DFT results

compound  symmetry  system  expt.  theory  remark  result
RhScFeMnO6  No. 156  -  -  r²SCAN+U  -  formation energy -2.11 eV per atom
hexagonal Fe3Ge  -  double counting: fixed, kelvin: 600  -  r²SCAN+DMFT at 600 K with a fixed double counting, paramagnetic  -  paramagnet's gap by DMFT 0.0 eV; paramagnet's largest lasting local moment along one axis by DMFT 1.49 μB; largest instantaneous local moment along one axis by DMFT 2.20 μB
Sc2SiSe5  No. 70  -  -  r²SCAN+rVV10  -  magnetic moment 0.00 μB per atom
MnV6Ta3Si2  No. 156  -  -  r2SCAN  -  bulk modulus 182 GPa
NbCr4Ni3O12  No. 146  -  -  r²SCAN+U  the magnetic order is undecided  magnetic moment 0.00 μB per atom
RuPS  No. 14  no spin  -  r²SCAN+rVV10  -  volume 15.1 Å³ per atom
lithium bromide  No. 216  -  -  the relaxation of a second structure type (r²SCAN+rVV10)  -  theoretical change of the functional's gap to the rock-salt form 0.31 eV; change of volume to the rock-salt form -17.8 %
FeBi  P6/mmm  -  -  r²SCAN+rVV10  -  density 10.29 g/cm³; energy above competing phases 375 meV/atom; cohesive energy 3.36 eV/atom; states at Fermi level 0.35 per eV per atom
Ti3Hf2C4  No. 12  -  -  r²SCAN+DMFT at 600 K with a fixed double counting  -  magnetic ions' share of the states at the poorer edge of the gap by DMFT, taken as 0 if there is no gap or a wide band sets it 0.00 %
LAH  No. 62  -  -  HSE06  -  theoretical band gap 4.66 eV
SrSb2Te4  No. 11  -  -  r2SCAN  -  magnetic moment 0.00 μB per atom
tellurium trioxide  No. 70  -  -  r2SCAN  -  magnetic moment 0.00 μB per atom
BaCl2  P63/mmc  -  BaCl2 (Fm-3m): volume = 32.95 Å³/atom (diffraction)  r²SCAN+rVV10  -  volume 27.3 Å³ per atom
SnIn2MgTe4  No. 121  -  -  r²SCAN+rVV10  -  theoretical band gap 0.00 eV
Ti2Tl2O7  No. 227  -  -  r²SCAN+U+rVV10  -  bulk modulus 187 GPa
Sn3Pd4Mn5  No. 139  -  -  r2SCAN  -  density 8.94 g/cm³; energy above competing phases 14 meV/atom; cohesive energy 3.90 eV/atom; states at Fermi level 0.42 per eV per atom